Simulation summary

- Mg$_3$NSb (Pm-3m): DFT-HSE06 calculated band gap 1.4 eV [measured: Mg3NSb (Pm-3m): smallest direct gap 1.3 eV (film, 295 K, optical absorption onset)]
- BaMgPH (P6$_3$mc), biaxially strained by -2% in the (0001) plane: DD-RSH-CAM calculated band gap 2.1 eV
- MgLiCuSnS$_4$ (I-4): RS-DDH+SOC calculated band gap 2.5 eV
- BAl$_4$Sb$_5$ (I-4): evGW0@r2SCAN calculated band gap 1.6 eV